compound & symmetry & case & method & remark & result & expt. \\
\hline
MoSeTe & Pnma, no. 62 & - & PET-OMat-S+D3(BJ) (machine-learned potential) & - & lowest optical phonon frequency at Γ (imaginary shown as negative) 22.85 1/cm & - \\
ordered CoGe₀.₅Si₀.₅ (001) & P2₁, no. 4 & 9.0 Å film & GGA-PBE & - & work function φ 4.50 eV & - \\
RhPtAl₂ (110) & P4/mmm, no. 123 & 8.8 Å film & GGA-PBEsol & - & work function φ 4.84 eV & - \\
CsYHgSe₃ (110) & Cmcm, no. 63 & 8.1 Å film & GGA-PBEsol & - & E_vac − E_CBM 3.07 eV & - \\
MoReS3Se & Pm & - & PBE+D3(BJ) & - & average interlayer spacing 6.104 Å & - \\
NaBaP (10-10) & P-62m, no. 189 & 6.8 Å film & GGA-PBE & - & calculated minimum direct band gap 0.561 eV & - \\
Mg₃Cu₅ & C222, no. 21 & neutral vacant Cu site (site 2 of 4), 32-atom cell & GGA-PBEsol & - & average outward relaxation of the first-neighbor shell around the defect -0.005 Å; largest displacement of a host atom 0.327 Å & - \\
ordered Hf₀.₅Ti₀.₅Se₂ & P-3m1, no. 164 & neutral interstitial O, 24-atom cell & GGA-PBEsol & - & DOS within ~0.4 eV of EF 0.289 states/eV per atom & - \\
TaWSi₄ & Cmmm, no. 65 & - & GGA-PBEsol & - & atomic volume 13.9 Å^3/atom & - \\
TiVP2Te6 & C2 & sheet, 1 layer & rVV10 & - & DOS within ~0.2 eV of EF 0.617 states/eV per atom; spin polarization near the Fermi level 45.63 %; maximum local spin moment 2.094 Bohr magnetons & - \\
InAlO₃ & R3m, no. 160 & - & GGA-PBE & - & a-axis lattice constant 3.276 Å; unit-cell edge length c 18.15 Å & - \\
ordered Ge₁.₅Si₁.₅N₄ & Pm, no. 6 & neutral vacant Si site (site 2 of 3), 28-atom cell, from the pure elements & PET-OMat-S+D3(BJ) (machine-learned potential) & - & defect formation energy 11.52 eV & - \\
SiH & P-3m1, no. 164 & freestanding sheet, 5 layers & LDA & - & ionization potential 5.24 eV & - \\
Ir₂ZnSi₂ (0001) & P-3m1, no. 164 & 5.5 Å film & GGA-PBE & - & DOS within ~0.2 eV of EF 0.298 states/eV per atom & - \\
BiSbSeTe₂ & R3m, no. 160 & freestanding sheet, 1 layer & HSE06@PBE & doubtful & ionization potential 5.34 eV & - \\
BiSb3Se3Te3 & - & neutral Se vacancy (next to 1 Bi and 5 Sb) in a sheet, 20-atom cell & GGA-PBE & doubtful & E_vac − E_CBM 4.13 eV & - \\
GaAl2N3 & R3 & - & GGA-PBE & - & a-axis lattice constant 5.467 Å; unit-cell edge length c 15.31 Å & - \\
LaVGe₃ & P6₃/mmc, no. 194 & - & r²SCAN & - & a-axis lattice constant 6.264 Å; unit-cell edge length c 5.673 Å & a = 6.259, c = 5.699 Å (polycrystal, powder X-ray diffraction) \\
ordered Ga₀.₇₅Al₀.₂₅As & Cm, no. 8 & neutral vacant Ga site (site 1 of 3), 32-atom cell, from the pure elements & r2SCAN+D3(BJ) & doubtful: it includes the strain energy of another functional's geometry & defect formation energy 4.05 eV & - \\
ordered Ge₀.₇₅Si₀.₂₅O₂ & Cmmm, no. 65 & Sb incorporated on the Ge sublattice (site 1 of 2), 1 in 6 & PBE+D3(BJ) & - & calculated E_gap (HOMO-LUMO) 0.000 eV & - \\
ordered Sn₀.₂₅Ge₀.₂₅Si₀.₅O₂ & C2, no. 5 & - & PBE+D3(BJ) & - & electron band mass 0.59 m₀ & - \\
ZnGeAsP & I2₁2₁2₁, no. 24 & - & PBEsol+D3(BJ) & doubtful: it includes the strain energy of another functional's geometry & excess enthalpy over a mechanical mixture of I-42d ZnGeP₂ and I-42d ZnGeAs₂ 5.755 meV atom⁻¹ & - \\
ordered Si₁.₅Ge₀.₅C & Pmm2, no. 25 & neutral vacant Si site (site 3 of 4), 24-atom cell & GGA-PBE & - & DOS within ~0.4 eV of EF 0.183 states/eV per atom & - \\
rock salt YN (001) & Fm-3m, no. 225 & 12.3 Å film & PET-MAD-S 1.6 (machine-learned potential) & - & surface energy 1.16 J/m2 & - \\